Simulation summary

1. VWN2 (space group Imm2, #44): PBEsol longest distance from N to its first shell of neighbours 2.121 Å
2. TiWS3Se (space group P3m1): LDA volume 17.8 Å³ per atom
3. ordered Hf0.5Zr0.25Ti0.25S2 (space group P2/m, #10), -2% biaxial strain parallel to (001): PBE+D3(BJ) longest distance from S to its first shell of neighbours 2.530 Å, strain normal to the (001) plane 0.690 %
4. VPt2S6 (space group C2/m, #12): LDA net magnetic moment 0.12 μB per atom
5. ordered Hf0.5Zr0.5Ni3 (space group P-6m2, #187), -1% biaxial strain parallel to (10-10): vdW-DF-C09 density of states within about 0.2 eV of the Fermi level 0.243 states/eV per atom
6. hexagonal InN: HSE06 computed band gap 0.73 eV [lab value: band gap = 0.69 eV]
7. rutile TaO2 (space group P42/mnm): r²SCAN density of states within about 0.2 eV of the Fermi level 0.365 states/eV per atom
8. HfVTi2O8 (space group Cmmm, #65), uniaxial [100] strain of +1.6%: vdW-DF-C09 (remark: doubtful) density of states within about 0.4 eV of the Fermi level 0.274 states/eV per atom, spin polarisation near the Fermi level 90.05 %
9. rutile VO2 (space group P42/mnm), spins ferromagnetic: PBE volume 9.9 Å³ per atom [lab value: VO2 (P42/mnm): volume = 9.77 Å³/atom (diffraction)]
10. LuYSi2O7 (space group C2/c, #15): SevenNet-l3i5 (machine-learned potential) (remark: without LO-TO splitting) highest zone-center phonon frequency 1060 cm⁻¹
11. VW (space group I4_1/amd, #141), -1.5% biaxial strain parallel to (001): PBEsol density of states within about 0.2 eV of the Fermi level 0.867 states/eV per atom, energy relative to the unstrained cell 7.663 meV/atom, mean in-plane stress, positive in tension -6.070 GPa
12. Mn3FeCo12 (space group P4/mmm, #123): PET-OMat-S (machine-learned potential) shear modulus (Hill average) 148.2 GPa, Young's modulus (Hill average) 334.4 GPa, elastic constant C11 266.5 GPa, elastic constant C12 101.1 GPa, elastic constant C13 91.10 GPa, elastic constant C33 251.5 GPa